First-principles data

K₂Se₃ [Cmc2₁, no. 36]; PET-MAD-S 1.6 (machine-learned potential); formation energy -0.97 eV per atom
RbKS3 [Cmc21]; DFT-PBEsol; hole mass (harmonic mean over directions) 2.518 m_e; shear modulus (Hill average) 9.98 GPa; Young's modulus (Hill average) 25.18 GPa; Poisson's ratio (Hill average) 0.261; longitudinal speed of sound in a polycrystal 3.407 km/s; transverse speed of sound in a polycrystal 1.937 km/s
GaSeTeTl [P3̄m1, no. 164], two-dimensional crystal, layer count 1; PBE+D3(BJ); cleavage energy 0.35 J/m²
cubic CaF₂, neutral O interstitial, 48-site supercell; DFT-PBEsol; largest shift of a host atom 0.114 Å
Mo2GaC MAX phase [P63/mmc], B substituting for C, under -0.75% of biaxial strain in the (0001) plane (on the ordered crystal's own axes), 25% B; DFT-PBEsol; density of states within about 0.4 eV of the Fermi level 0.569 states/eV per atom
PtSi₄TiZr₂ [Pm, no. 6], neutral Ti antisite on the Zr site (site 2 of 2), 32-atom supercell, referenced to the pure elements; PET-OMAD-S (machine-learned potential); formation energy 0.39 eV
3R-CaSi2 [R-3m], (10-11) surface, 12.9 Å film; DFT-PBEsol; surface energy 1.03 J/m²
GaSb, (110) slab, d_slab = 12.8 Å; DFT (LDA); surface energy 0.66 J/m²
Mg₂S₃Se₂Zn₃ [R3m, no. 160], (112̄0) slab, d_slab = 5.9 Å; DFT-PBEsol; computed band gap 2.63 eV
gamma-InSe; PBE+D3(BJ); lattice constant a 4.038 Å; lattice constant c 24.90 Å [experiment: a = 4.001 Å (γ, single crystal)]
InN₆Sc₅ [Cmmm, no. 65], neutral H interstitial, 24-site supercell; DFT-PBEsol; largest shift of a host atom 0.142 Å
C₄GeSi₃Sn₂ [P3m1, no. 156], B replacing C (next to 3 Si and 1 Sn), 1 of 16 replaced; DFT-PBEsol; density of states within about 0.4 eV of the Fermi level 0.070 states/eV per atom
CaH₆OsSr [F4̄3m, no. 216]; DFT-PBEsol; volume 11.1 Å³ per atom
CaCdZn [Ima2, no. 46], (010) slab, d_slab = 16.0 Å; RPBE+D3; density of states within about 0.2 eV of the Fermi level 0.595 states/eV per atom
CdSb₂Sn [R3m, no. 160], Ga replacing Sn, 1 of 7 replaced; DFT-r2SCAN; density of states within about 0.4 eV of the Fermi level 0.197 states/eV per atom
CdHgSTe [P3m1, no. 156], (112̄0) slab, d_slab = 8.7 Å; PW91; ionization potential 5.39 eV
orthorhombic PtSi [Pnma], (010) surface, 3.6 Å film; DFT-PBE (remark: doubtful); density of states within about 0.4 eV of the Fermi level 0.549 states/eV per atom
GePt₂Si [Pmn2₁, no. 31], (100) slab, d_slab = 5.4 Å; DFT-PBEsol; mean distance to the nearest neighbour 2.411 Å; distance between the film's outermost nuclei 3.766 Å; shortest distance between two atoms 2.371 Å
GaO₄Ta [I4₁/amd, no. 141], (110) slab, d_slab = 9.1 Å; r2SCAN+D3(BJ)+SOC; ionization potential 7.92 eV
AsGa, Sn replacing Ga, 1 of 16 replaced; DFT-PBE; lattice constant a 5.795 Å; mean distance from the doped site to its 4 nearest neighbours 2.671 Å; change in volume per atom 2.680 %
Ge₃O₈Si [C2, no. 5]; DFT-HSE06; computed widest gap near the Fermi level 5.847 eV; computed gap between filled and empty levels 5.847 eV
HfSSe, two-dimensional crystal; revTPSS; computed band gap 0.88 eV
AlCuNi [P3m1, no. 156]; DFT-PBEsol; lattice constant a 2.651 Å; lattice constant c 5.969 Å
GaIn₂S₃, two-dimensional crystal; HSE06@PBE; electron affinity 3.85 eV
Bi₂Sb₄Se₄Te₅, two-dimensional crystal; DFT-HSE06 (remark: doubtful); electron affinity 4.64 eV
GeSi₃TiZr [C222, no. 21]; DFT-PBEsol; volume 15.5 Å³ per atom
vacancy-ordered double perovskite Cs2PtBr6 [Fm-3m], (110) surface, 15.6 Å film; DFT-r2SCAN; surface energy 0.13 J/m²
O₈SiSn₂Ti [P3m1, no. 156]; PBE+U (remark: doubtful: the cell and its end members may not have kept one structure); energy of mixing from TiSi3O8 and TiSn3O8 in the P3m1 structure 18.63 meV/atom
CsBr [I4/mmm], neutral H interstitial, under -1.5% of biaxial strain in the (001) plane, 32-atom cell, Br-rich; DFT-PBEsol (remark: doubtful: it includes the strain energy of another functional's geometry); formation energy 2.17 eV
corundum-type Ga₂O₃; DFT-PBEsol; volume 9.7 Å³ per atom [experiment: Ga2O3 (C2/m): volume 10.44 Å³/atom (273 K, diffraction)]
NbO₅Ta [Pm, no. 6], W replacing Nb, 1 of 4 replaced; DFT-PBE; substitution energy 2.31 eV
fluorite F₂Sr, (110) slab, d_slab = 8.0 Å; DFT-PBE; surface energy 0.66 J/m² [experiment: F2Sr (fluorite, Fm-3m): surface energy 0.42 J/m² (controlled cleavage)]